DFT results

1. K3BrI2 (No. 123): PBEsol volume 35 Å³ per atom
2. Pt7Cu (No. 225): r2SCAN+SOC N(E) within ~0.2 eV of EF 1.158 states/eV per atom
3. ordered Si0.5Ge0.5O2 (No. 65): PBE θD from the mean sound velocity 875.0 K
4. ordered GaP0.25As0.75 (No. 7), (010) biaxial strain, ε = +3%: PW91 strain energy per atom 17.74 meV/atom, mean in-plane normal stress in the tension-positive convention 3.893 GPa
5. Ga7P4Sb3 (No. 8), ordered, space group Cm, 33% unlike pairs: SCAN (remark: doubtful: it includes the strain energy of another functional's geometry) ΔEf -0.3 eV per atom
6. beta-Pd3Mg (Pm-3m): PBE density 9.133 g cm⁻³, mean nearest-neighbour distance 2.806 Å, lattice constant a 3.968 Å, mean distance between the magnesium site and the 12 closest atoms 2.806 Å
7. GaSc2BN4 (Pm): PBE density 3.982 g cm⁻³, mean nearest-neighbour distance 1.806 Å, lattice constant a 5.071 Å, lattice constant b 3.356 Å, c lattice constant 5.557 Å, β (conventional cell) 93.31 °
8. Ga2SeTe2, sheet, on the lattice of Sc2SeTe2: HSE06 (remark: doubtful: this k-mesh is coarse for a metal) WF 5.6 eV
9. fluorite-type LuH2 (Fm-3m), +1% biaxial strain in the (111) plane, other dimensions held: r²SCAN (remark: without LO-TO splitting) top zone-centre optical mode 1209 cm⁻¹ [expt.: unstrained LuH2 (Fm-3m): highest zone-centre phonon 1200 cm⁻¹ (powder, Raman spectroscopy)]
10. LuYN2 (P-6m2), at 5 GPa: HSE06+D3(BJ) computed band gap 1.5 eV
11. H2CoSeO5 (No. 15): PBE+U maximum local spin moment 2.721 Bohr magnetons
12. CsGdMnSe3 (No. 63): PBE+U volume 32 Å³ per atom [expt.: volume 30.98 Å³/atom (153 K, diffraction)]
13. Cr2FeCoO6 (No. 146), (11-20) biaxial strain, ε = +1%: SevenNet-0 (machine-learned potential) volume 10 Å³ per atom
14. VZr2N3 (I4/mmm): PBEsol magnetization M 0.2 μ_B/atom
15. ZnO, 2D sheet: LDA (VWN) computed band gap 0.7 eV
16. GaAlNSb (No. 156): PET-OMAD-S (machine-learned potential) (remark: without LO-TO splitting) top zone-centre optical mode 570 cm⁻¹
17. In2GaN2Sb (No. 156): SevenNet-l3i5 (machine-learned potential) stiffness matrix element C11 112.0 GPa, stiffness matrix element C12 58.64 GPa, stiffness matrix element C13 19.47 GPa, stiffness matrix element C33 65.37 GPa, stiffness matrix element C44 -11.37 GPa
18. KCoO4 (No. 88): AM05 magnetization M 0.3 μ_B/atom
19. ordered Ba0.5Sr0.5Si2 (No. 10), (010) biaxial strain, ε = +1.5%: PET-MAD-S 1.6 (machine-learned potential) volume 25 Å³ per atom
20. cubic LaAlO3 (No. 221), (111) biaxial strain, ε = +3%: PET-MAD-S 1.6 (machine-learned potential) strain energy per atom 25.80 meV/atom, mean in-plane normal stress in the tension-positive convention 12.15 GPa
21. 4H-SiC, (0001) biaxial strain, ε = +3%: PBEsol computed minimum direct energy gap 3.105 eV [expt.: unstrained SiC (3C, F-43m): smallest direct gap 5.8 eV (X5v-X1c critical point transition, assigned with band calculation, reflectivity)]
22. Ti3TaNb4Ru8 (No. 99), (100) biaxial strain, ε = -0.5%: r²SCAN c lattice constant 25.99 Å, density 10.28 g cm⁻³, mean nearest-neighbour distance 2.671 Å, distance from niobium to the closest atom in its first coordination shell 2.725 Å, longest Nb–neighbour distance in the first coordination sphere 3.387 Å, strain along the (100) plane normal 0.394 %
23. RuNbO4 (Cmmm), +2.4% biaxial strain in the (100) plane, other dimensions held: revPBE N(E) within ~0.2 eV of EF 0.634 states/eV per atom, spin polarization ratio near the Fermi energy -19.78 %, maximum local spin moment 0.280 Bohr magnetons
24. La2RuAlO6 (P4/mmm), at 3 GPa: PBEsol (remark: doubtful) maximum local spin moment 0.128 Bohr magnetons